Al6NP3Sb2 (space group P3m1) (at a pressure of 6 GPa) was studied in SCAN, where its near-Fermi-level density of states (DOS, window half-width ≈ 0.4 eV) equals 0.099 states/eV per atom. Within rVV10, GeBiGa3Te7 (space group P3m1) (remark: doubtful: the average over energy may be far from the value at the Fermi level itself, and can even change the other way) is found to have a near-Fermi-level density of states (DOS, window half-width ≈ 0.4 eV) of 0.459 states/eV per atom. Within PBEsol, Ta3PbS6 (space group P63/mcm) is found to have a near-Fermi-level density of states (DOS, window half-width ≈ 0.4 eV) of 0.262 states/eV per atom. Within LDA, GeWO5 (space group Pmma) (+1% uniaxial strain along [100]) (remark: doubtful) is found to have a near-Fermi-level density of states (DOS, window half-width ≈ 0.4 eV) of 0.170 states/eV per atom. HfTa5C6 (space group P-3m1) (+2.4% uniaxial strain parallel to [0001]) was studied in PBEsol, where its near-Fermi-level density of states (DOS, window half-width ≈ 0.4 eV) equals 0.298 states/eV per atom, its strain-induced change in total energy equals 9.506 meV/atom and its uniaxial stress σ (positive in tension) equals 11.09 GPa. NiWO4 (space group Cmmm) ((010)-layered antiferromagnetic order) was studied in LDA, where its near-Fermi-level density of states (DOS, window half-width ≈ 0.4 eV) equals 0.419 states/eV per atom and its highest spin moment of any atom equals 0.978 μ_B. In experiments on NiWO4 (P2/c), the ordered moment is 2.25 μB (for Ni, by neutron diffraction, on a single crystal). Within PBE, ReMoO6 (space group P4/nmm) is found to have a near-Fermi-level density of states (DOS, window half-width ≈ 0.4 eV) of 0.175 states/eV per atom. Within PBE, hexagonal Mn5Si3 (space group P63/mcm) is found to have a near-Fermi-level density of states (DOS, window half-width ≈ 0.4 eV) of 0.920 states/eV per atom, a spin polarization around the Fermi energy of -0.29 % and a highest spin moment of any atom of 2.765 μ_B. When it is measured, the ordered moment is 2.3 μB (for Mn, the largest of the sites' moments). SrHfMo2P6 (space group Pma2) (+1% equibiaxial strain in (001)) was studied in PBEsol, where its near-Fermi-level density of states (DOS, window half-width ≈ 0.4 eV) equals 0.424 states/eV per atom, its strain-induced change in total energy equals 2.462 meV/atom and its mean in-plane stress σ∥ (positive = tensile) equals 2.289 GPa. Cs2LuTa2O8 (space group P4/mmm) was studied in r²SCAN (remark: doubtful), where its near-Fermi-level density of states (DOS, window half-width ≈ 0.4 eV) equals 0.381 states/eV per atom. Ti8N5 (space group P-4m2) (under biaxial strain of +1.5% in the (100) plane, other dimensions fixed) was studied in r²SCAN, where its near-Fermi-level density of states (DOS, window half-width ≈ 0.4 eV) equals 0.560 states/eV per atom, its strain-induced change in total energy equals 6.920 meV/atom and its mean in-plane stress σ∥ (positive = tensile) equals 6.554 GPa. Within rev-vdW-DF2, Hf2ZrC3 (space group Fmmm) is found to have a near-Fermi-level density of states (DOS, window half-width ≈ 0.4 eV) of 0.138 states/eV per atom. Within LDA, Ti2Mo2C3Si (space group P6_3/mmc) (under biaxial strain of -2.4% in the (0001) plane, other dimensions fixed) is found to have a near-Fermi-level density of states (DOS, window half-width ≈ 0.4 eV) of 0.444 states/eV per atom. Within PBE, In6PAs2Sb3 (space group Cm) is found to have a near-Fermi-level density of states (DOS, window half-width ≈ 0.4 eV) of 0.427 states/eV per atom. NbMo2VS8 (space group P-6m2) was studied in vdW-DF-cx, where its near-Fermi-level density of states (DOS, window half-width ≈ 0.4 eV) equals 0.326 states/eV per atom, its spin polarization around the Fermi energy equals -13.24 % and its highest spin moment of any atom equals 0.817 μ_B. Within PBE+D3(BJ), Nb2WMoS8 (space group Cm) (-4.5% uniaxial strain along [001], other dimensions held) (remark: doubtful) is found to have a near-Fermi-level density of states (DOS, window half-width ≈ 0.4 eV) of 0.450 states/eV per atom. TiNiAl (space group Amm2) was studied in SCAN, where its near-Fermi-level density of states (DOS, window half-width ≈ 0.4 eV) equals 0.706 states/eV per atom, its spin polarization around the Fermi energy equals 20.09 % and its highest spin moment of any atom equals 0.802 μ_B. Within PBE, Mo3ReS5Se3 (space group Pm) (+2% uniaxial strain parallel to [010]) (remark: doubtful) is found to have a near-Fermi-level density of states (DOS, window half-width ≈ 0.4 eV) of 0.279 states/eV per atom. ordered Ge0.5Si4.5C (space group Pm) was studied in PBE+D3, where its near-Fermi-level density of states (DOS, window half-width ≈ 0.4 eV) equals 0.086 states/eV per atom. Within PBE+D3(BJ), W2MoReSe8 (space group P3m1) (at a pressure of 8 GPa) is found to have a near-Fermi-level density of states (DOS, window half-width ≈ 0.4 eV) of 0.237 states/eV per atom and a highest spin moment of any atom of 0.000 μ_B. Ti4Cr3N7 (space group C2/m) was studied in PBEsol, where its near-Fermi-level density of states (DOS, window half-width ≈ 0.4 eV) equals 0.427 states/eV per atom, its spin polarization around the Fermi energy equals -5.89 % and its highest spin moment of any atom equals 2.134 μ_B. Within r²SCAN, ordered Zr0.5Ti0.5N (space group C2/m) is found to have a near-Fermi-level density of states (DOS, window half-width ≈ 0.4 eV) of 0.383 states/eV per atom. Within LDA, HfTi5N6 (space group P-31m) (in the HfMo5N6 lattice) is found to have a near-Fermi-level density of states (DOS, window half-width ≈ 0.4 eV) of 0.610 states/eV per atom. Mo3ReS8 (space group P-6m2) (-1% uniaxial strain parallel to [11-20]) was studied in GFN1-xTB (tight binding), where its near-Fermi-level density of states (DOS, window half-width ≈ 0.4 eV) equals 0.205 states/eV per atom, its strain-induced change in total energy equals 0.582 meV/atom and its uniaxial stress σ (positive in tension) equals -1.052 GPa.